Calculated properties

At the HSE03 level, a (100) film of ZrO2 (about 9 Å thick) shows a computed energy band gap of 4.05 eV.

According to DFT-PBEsol, the (100) facet of orthorhombic HfZrO4 (HZO) in Pmmn (7.1 Å thick film) has a computed energy band gap of 3.50 eV.

According to hybrid DFT (HSE06), the (110) surface of ZrNF in F-43m (9.1 Å film) has a computed energy band gap of 4.07 eV.

According to DFT (LDA), monoclinic N5Sc3Y2 in C2/m has a computed energy band gap of 0.00 eV.

At the DFT-PBE level, hexagonal LiNbO2 (lithium niobite) in P6_3/mmc shows a computed energy band gap of 1.63 eV.

According to LDA (VWN)+SOC, a 2D sheet of rhombohedral In2Te3 (indium(III) telluride) in R-3m (2-layer slab) has a computed energy band gap of 0.00 eV. Measurements on bulk In2Te3 (α, F-43m) find a band gap of 1.2 eV (0 K).

At the DFT (r2SCAN) level, trigonal CoPd(10-10) surface in P-3m1 (4.5 Å thick film) shows a computed energy band gap of 0.00 eV. Measurements on bulk Pd0.5Co0.5 (alloy) find a band gap of 0 eV (metallic, no gap).

According to HSE06@PBE, GaAlO3 in Cc has a computed energy band gap of 5.23 eV. Measurements on GaAlO3 (alloy, R-3c) find a band gap of 6.45 eV (film, XPS energy-loss onset).

At the DFT-PBE level, InSb (indium antimonide) shows a computed energy band gap of 0.00 eV. Experiment gives it a band gap of 0.17 eV (ZnS type, 298 K).

At the hybrid DFT (HSE06) level, a 2D sheet of SeTeZr shows a computed energy band gap of 0.23 eV.

According to HSE06+D3(BJ), monoclinic As3In4P in Cm has a computed energy band gap of 0.63 eV.

At the DFT (LDA) level, rhombohedral AgAl(11-20) surface in R-3m (13.3 Å thick film) shows a computed energy band gap of 0.00 eV.

According to AM05, hexagonal C2WZr(11-20) surface in P-6m2 (6.1 Å thick film) has a computed energy band gap of 0.00 eV.

According to DFT (r2SCAN), a (010) surface slab of NiP3Si2 (thickness t ≈ 11 Å (ordered-cell indices), As substitution at the outermost P sites) has a computed energy band gap of 0.00 eV.

According to HSE06@PBE, the (010) facet of orthorhombic Ta2O5 (tantalum pentoxide) in Cmmm (13.1 Å thick film) has a computed energy band gap of 2.77 eV. Experimentally, bulk Ta2O5 (phase not stated) has a band gap of 4.0 eV.

According to HSE06@PBE, monoclinic BaS3Se(100) surface in P2_1/m (21.7 Å thick film) has a computed energy band gap of 1.88 eV.

At the TASK level, cadmium cobaltite spinel shows a computed energy band gap of 1.47 eV.

According to PW91, the (110) surface of GdLi in Pm-3m (5.2 Å film) has a computed energy band gap of 0.00 eV.

At the HSE06@PBE level, monoclinic AlInS3 in Cm shows a computed energy band gap of 2.52 eV.

According to hybrid DFT (HSE06), a (100) surface slab of In3ScTe4 (t ≈ 8 Å, outermost Te atoms replaced with S) has a computed energy band gap of 1.29 eV.

According to SCAN, rhombohedral AlGaSb2(11-20) surface in R3m (8.7 Å thick film) has a computed energy band gap of 0.74 eV.

According to LDA+U, zinc-blende ZnS in F-43m has a computed energy band gap of 1.91 eV. Experiment gives it a band gap of 3.7 eV (295 K, optical transmission).

At the DFT-PBEsol level, monoclinic GaP (gallium phosphide) in C2/m (remark: doubtful: it relaxed to a cell whose proportions differ from the given one's by over 8%) shows a computed energy band gap of 0.69 eV. As measured, GaP (phase not stated) has a band gap of 2.26 eV (indirect, approximate).

At the revPBE level, matlockite (ClFPb) shows a computed energy band gap of 3.60 eV. Experimentally, it has a band gap of 5.2 eV (single crystal, reflection spectroscopy).